DFT results

Within LDA, a free-standing 2D crystal of cadmium bromide (two monolayers stacked with a 180° twist, bromine above bromine) is found to have an electron affinity χ of 4.2 eV.
Within WC, orthorhombic CoPdBiAs (Pmm2) is found to have a density of states N(E) averaged over approximately E_F ± 0.4 eV of 0.754 states/eV per atom.
platinum was studied in PBEsol, where its volume per atom equals 15 Å³ per atom. Experiment gives Pt (Fm-3m) a volume of 15.08 Å³/atom (diffraction).
Within PBE, tetragonal SnPbSeTe (P4/mmm) is found to have a volume per atom of 32 Å³ per atom.